Simulation summary

[r2SCAN+rVV10] PtC8S4F12 in P21/c: bulk elastic modulus = 13 GPa
[r2SCAN meta-GGA] Y2RhSi in Amm2: bulk elastic modulus = 90 GPa
[r2SCAN meta-GGA] mazorite (Ba3(PO4)2): bulk elastic modulus = 80 GPa
[r2SCAN+rVV10] tetragonal SrPd2Zn2 in I4/mmm, no. 139: bulk elastic modulus = 84 GPa
[r2SCAN meta-GGA] cubic Fe31Si in Fm-3m, no. 225: bulk elastic modulus = 182 GPa
[r2SCAN meta-GGA] Ag2CdSiTe3S in Cm: bulk elastic modulus = 46 GPa
[r2SCAN meta-GGA] Co3Ni13 in Amm2: bulk elastic modulus = 220 GPa
[r2SCAN+U] rhombohedral MgGe(BO3)2 in R-3, no. 148: bulk elastic modulus = 168 GPa
[r2SCAN meta-GGA] orthorhombic ZrNi5B2 in Immm, no. 71: bulk elastic modulus = 238 GPa
[r2SCAN+rVV10] hexagonal ZrPtAl in P-62m, no. 189: bulk elastic modulus = 169 GPa
[r2SCAN meta-GGA] LaY2Pt9 in R-3m: bulk elastic modulus = 185 GPa
[r2SCAN meta-GGA] tetragonal K2SiTe5 in I4/mcm, no. 140: bulk elastic modulus = 19 GPa
[r2SCAN+rVV10] monoclinic Rh4SnSb3 in Pm, no. 6: bulk elastic modulus = 154 GPa
[r2SCAN meta-GGA] BaTiV2O8 in P-3m1: bulk elastic modulus = 77 GPa
[r2SCAN+rVV10] rhombohedral BaCu2Ga in R-3m, no. 166: bulk elastic modulus = 58 GPa
[r2SCAN meta-GGA] hexagonal perovskite Ba3MgSb2O9: bulk elastic modulus = 111 GPa
[r2SCAN+U] Na2Ti2Si2O9 in Pbcn: bulk elastic modulus = 110 GPa
[r2SCAN meta-GGA] monoclinic K2GeTe4 in P21/c, no. 14: bulk elastic modulus = 12 GPa
[r2SCAN meta-GGA] Fe2As in P4/nmm: bulk elastic modulus = 107 GPa [experimental value: bulk modulus 168.6 GPa (high-pressure synchrotron X-ray diffraction)]
[r2SCAN+rVV10] triclinic Bi16Ge16RuTe47 in P1, no. 1: bulk elastic modulus = 24 GPa
[r2SCAN+rVV10] trigonal TaTeS in P3m1, no. 156: bulk elastic modulus = 42 GPa
[r2SCAN meta-GGA] orthorhombic SrPdCu in Imma, no. 74: bulk elastic modulus = 75 GPa
[r2SCAN meta-GGA] triclinic CuGe12Si16As3 in P1, no. 1: bulk elastic modulus = 83 GPa
[r2SCAN meta-GGA] La5Ni2Cu5 in Cmcm: bulk elastic modulus = 58 GPa